First-principles data

We ran PET-OMat-S (machine-learned potential) on CeLiBi (F-43m, no. 216) (remark: without LO-TO splitting) and found that its maximum zone-center phonon frequency (no LO-TO splitting) is 330 1/cm. We ran DFT (PBE) on CoAg (Cmmm, no. 65) and found that its calculated energy gap is 0.00 eV. When SnSi3C2Ge2 (Cmm2, no. 35) (at p = 5 GPa) is calculated with DFT (PBEsol), the average DOS within approximately ±0.2 eV of the Fermi level is 0.205 states/eV per atom. When In2PAs (Cm) is calculated with PBE+D3, the average volume per atom is 27.5 Å^3/atom. When MoPt2Si3 (Pmc2_1, no. 26) is calculated with PET-OMAD-S (machine-learned potential), the average volume per atom is 14.5 Å^3/atom. As measured, it has a volume of 14.57 Å³/atom (293 K, diffraction). When PdAu (R-3m) (+1% biaxial strain in the (0001) plane, other dimensions held) is calculated with DFT (PBE), the Fermi-surface average of v_F is 4.964 10⁵ m/s. We ran PW91 on 3C-SiC (F-43m, no. 216) (uniaxially strained by +1.5% along [110], zero transverse strain) and found that its hole effective mass (harmonic mean over directions) is 0.498 m0. Experimentally, unstrained SiC (3C, F-43m) has a hole mass of 0.45 m_e. When high quartz (SiO2) is calculated with r2SCAN meta-GGA, the average volume per atom is 13.6 Å^3/atom. When SiO2 (P6222) is measured, the volume is 13.23 Å³/atom (diffraction). When NiAgIn (P3m1, no. 156) is calculated with revPBE, the calculated energy gap is 0.00 eV. We ran WC on a 2D slab of WS2 (-0.8% in-plane biaxial strain) and found that its electron affinity (EA) is 3.73 eV. We ran SCAN on HfZr2NbO8 (Pmm2) (-1.5% uniaxial strain along [100]) (remark: doubtful) and found that its average DOS within approximately ±0.4 eV of the Fermi level is 0.257 states/eV per atom. When Zn2InAl3O8 (Cm, no. 8) is calculated with PBEsol+D3(BJ), the enthalpy of formation is -2.37 eV per atom. We ran Tersoff (force field) on wurtzite SiGe (P63mc) (+4.5% biaxial strain in the (0001) plane) and found that its average volume per atom is 22.8 Å^3/atom. We ran DFT (PBEsol) on MoRu9 (P-6m2, no. 187) (-1.5% biaxial strain parallel to (0001)) and found that its average DOS within approximately ±0.2 eV of the Fermi level is 0.830 states/eV per atom and its mean biaxial stress (tension positive) is -11.38 GPa. When Cd3Ga8 (Immm, no. 71) is calculated with r2SCAN meta-GGA, the average volume per atom is 20.4 Å^3/atom. When TaW3 (Ama2, no. 40) is calculated with r2SCAN meta-GGA, the mass per unit volume is 18.24 g/cm³, the average nearest-neighbor distance is 2.624 Å, the a is 5.104 Å, the unit-cell parameter b is 7.227 Å, the c lattice constant is 7.229 Å and the Ta-site bond length averaged over the 14 nearest neighbours is 2.968 Å.